DFT results

According to r²SCAN, In$_2$Ga$_2$Sn$_3$ intermetallic (space group P$\bar{1}$) has an average volume per atom of 25.6 Å^3/atom.
At the rigid-ion Morse (force field) level, Ca3GeO5 (space group P-43m) shows an average volume per atom of 14.8 Å^3/atom.
According to MACE-MPA-0 (machine-learned potential), CrNb4 (space group C2/m) has an average volume per atom of 16.9 Å^3/atom.
According to r²SCAN, Ru$_5$Al$_6$ intermetallic (space group Immm) has an average volume per atom of 14.2 Å^3/atom.
When BaBiO3 (R-3) is measured, the volume is 16.52 Å³/atom (diffraction). At the MACE-MPA-0 (machine-learned potential) level, rhombohedral BaBiO$_3$ (space group R$\bar{3}$) shows an average volume per atom of 17.2 Å^3/atom.
When MoS2 (R3m) is measured, the volume is 17.68 Å³/atom (diffraction). According to LDA, 3R-MoS$_2$ has an average volume per atom of 16.9 Å^3/atom.
According to MEAM (force field), Si$_{13}$C (space group Imm2) has an average volume per atom of 18.6 Å^3/atom.
At the r²SCAN level, the scandium rhodium cobalt silicide ScRhCoSi$_2$ (space group C2) (uniaxial strain ε = +0.5% along [100]) shows an average volume per atom of 14.5 Å^3/atom.
According to r²SCAN, half-Heusler YNiBi (+1% equibiaxial strain in (001)) has an average volume per atom of 22.7 Å^3/atom.
At the PBEsol level, In$_2$CoSn intermetallic (space group F$\bar{4}$3m) shows an average volume per atom of 19.9 Å^3/atom.
According to PBEsol, NiCu$_3$Al intermetallic (space group I4mm) (at 2.5 gigapascals) has an average volume per atom of 11.5 Å^3/atom.
In experiments on CoSnF6 (R-3), the volume is 13.65 Å³/atom (diffraction). According to N12, the cobalt tin fluoride CoSnF$_6$ (space group R$\bar{3}$) has an average volume per atom of 13.9 Å^3/atom.